Computed values

HZO (HfZrO₄) (I4₁/a), ε_biax = +3% in the (001) plane; r2SCAN meta-GGA; cell volume per atom 11.7 Å^3/atom
Mn3InC (Pm-3m), spins alternating (111) planes; DFT (PBEsol); cell volume per atom 11.7 Å^3/atom
CrTlIn₂ (P4₂/mnm); DFT (PBE); computed k-mesh bandgap (can be wider than the actual bandgap, values under 0.1 eV given as 0) 0.00 eV
β-tin, ε_biax = +2% in the (001) plane; DFT (PBE) (remark: doubtful); strain energy 6.383 meV atom⁻¹
YInN₂ (Pm); HSE06 hybrid DFT; computed electronic band gap 2.05 eV
TaNbAsP (Imm2); r2SCAN meta-GGA; electronic density of states near the Fermi level (within about 0.2 eV) 0.132 states/eV per atom
strontium nickel tungstate (Sr₂NiWO₆) (I4/m); DFT (PBEsol); largest on-site spin moment 1.573 μ_B [observed: ordered moment 1.9 μB (tetragonal B-site ordered double perovskite, for Ni, 1.5 K, neutron powder diffraction)]
bismuth niobate (BiNbO₄) (Cmmm); PET-MAD-S 1.6 (machine-learned potential); lowest optical phonon frequency at Γ (imaginary shown as negative) -190.8 cm-1
Sr₂Pt₅Mg₅ (Amm2); PET-OMAD-S (machine-learned potential); bulk modulus B 77 GPa
Ga2AlPAs2 (C2); GFN1-xTB (tight binding) (remark: without LO-TO splitting); highest-frequency Γ mode without LO–TO splitting 382 cm-1
ZnGeAs2 (R3m), +1.8% shear strain between [1-100] and [0001]; DFT (PBEsol) (remark: doubtful: the k-mesh, or the interpolation on it, may be too coarse); electronic density of states near the Fermi level (within about 0.2 eV) 0.159 states/eV per atom; mean Fermi velocity ⟨v_F⟩ 4.850 10⁵ m/s
Ca₂MnO₃F (P4/nmm); PBE+U; unit-cell parameter a 3.777 Å; c-axis lattice parameter 12.72 Å
BaCaHf₂O₆ (P4/mmm); DFT (PBE); m_e* 0.50 m_0
In₃GaO₆ (R3); PBE+D3(BJ); cell volume per atom 12.2 Å^3/atom
Ir3Pt (Pm-3m); MACE-MPA-0 (machine-learned potential); G_VRH 172.5 GPa; VRH Young's modulus 449.0 GPa; elastic stiffness c11 565.5 GPa; elastic stiffness c12 282.0 GPa; elastic stiffness c44 196.8 GPa; VRH Poisson's ratio 0.301
VWO₅ (I4mm); DFT (PBEsol); volumetric mass density 4.525 g/cc; average nearest-neighbor distance 1.813 Å; unit-cell parameter a 5.087 Å; c-axis lattice parameter 8.928 Å; average distance from the V site to its 5 nearest neighbors 1.817 Å